Simulation summary

cesium hexabromotantalate(V) (CsTaBr$_6$) (C2/m) | PET-OMat-S (machine-learned potential) (remark: without LO-TO splitting) | highest zone-center phonon frequency: 216 cm-1
BaPtNiAl$_5$ (Imm2) | PET-OMat-S (machine-learned potential) (remark: without LO-TO splitting) | highest zone-center phonon frequency: 425 cm-1
Pd$_4$NiAgIn$_6$ (I4/mmm) | SevenNet-0 (machine-learned potential) (remark: without LO-TO splitting) | highest zone-center phonon frequency: 153 cm-1
Ga3SbAs4 (P3m1) | MACE-MPA-0 (machine-learned potential) (remark: without LO-TO splitting) | highest zone-center phonon frequency: 244 cm-1
PtCo$_3$ (Pm$\bar{3}$m), at the lattice parameters of PtCu$_3$ | PBEsol (remark: without LO-TO splitting) | highest zone-center phonon frequency: 189 cm-1
Ba$_2$CuPd$_3$Zn$_4$ (C222) | PET-OMat-S (machine-learned potential) (remark: without LO-TO splitting) | highest zone-center phonon frequency: 181 cm-1
K$_2$TaBr$_6$ (Fm$\bar{3}$m) | MACE-MPA-0 (machine-learned potential) (remark: without LO-TO splitting) | highest zone-center phonon frequency: 192 cm-1
MgAg$_2$HfSe$_4$ (I$\bar{4}$) | PBEsol (remark: without LO-TO splitting) | highest zone-center phonon frequency: 268 cm-1
Ca$_2$SbH (P4/nmm) | PET-OMat-S (machine-learned potential) (remark: without LO-TO splitting) | highest zone-center phonon frequency: 964 cm-1
Pd$_4$Ag$_2$AlZn (P4/mmm) | PBEsol (remark: without LO-TO splitting) | highest zone-center phonon frequency: 301 cm-1
ordered Mg$_{0.5}$Hg$_{0.5}$S (P3m1) | LDA (remark: without LO-TO splitting) | highest zone-center phonon frequency: 345 cm-1
Co$_2$NiPd (P2$_1$/m) | EAM (force field) (remark: without LO-TO splitting) | highest zone-center phonon frequency: 290 cm-1
BaNiSn2 (Cmcm) | r²SCAN (remark: without LO-TO splitting) | highest zone-center phonon frequency: 193 cm-1
Au$_2$SbSe (R$\bar{3}$m) | PET-MAD-S 1.6 (machine-learned potential) (remark: without LO-TO splitting) | highest zone-center phonon frequency: 144 cm-1
2H delafossite copper(I) gallium oxide, uniaxial strain ∥ [0001]: +2%, transverse dimensions constant | PBEsol (remark: without LO-TO splitting) | highest zone-center phonon frequency: 703 cm-1; vs experiment: unstrained CuGaO2 (rhombohedral delafossite, R-3m): highest zone-centre phonon = 729 cm⁻¹ (Raman spectroscopy)
Ru$_7$Co (R$\bar{3}$m) | PBEsol (remark: without LO-TO splitting) | highest zone-center phonon frequency: 299 cm-1
Ca$_6$In$_2$O (Fm$\bar{3}$m) | HSE06 (remark: without LO-TO splitting) | highest zone-center phonon frequency: 285 cm-1
Mn$_5$In (Cmmm) | PET-OMat-S (machine-learned potential) (remark: without LO-TO splitting) | highest zone-center phonon frequency: 254 cm-1
Ge$_3$Pb$_4$C$_3$ (R3m) | PET-MAD-S 1.6 (machine-learned potential) (remark: without LO-TO splitting) | highest zone-center phonon frequency: 1529 cm-1
Pb$_7$Se$_6$Te (R3m) | MACE-MPA-0 (machine-learned potential) (remark: without LO-TO splitting) | highest zone-center phonon frequency: 153 cm-1
Pd$_2$AuSn (P4/mmm) | r²SCAN (remark: without LO-TO splitting) | highest zone-center phonon frequency: 170 cm-1
La$_2$FeGaC (P4/mmm) | PET-OMat-S (machine-learned potential) (remark: without LO-TO splitting) | highest zone-center phonon frequency: 641 cm-1
Fe$_{13}$Co$_2$ (C2/m) | EAM (force field) (remark: without LO-TO splitting) | highest zone-center phonon frequency: 309 cm-1
Ga$_4$Al$_3$N$_4$As$_3$ (Imm2) | PET-OMat-S (machine-learned potential) (remark: without LO-TO splitting) | highest zone-center phonon frequency: 593 cm-1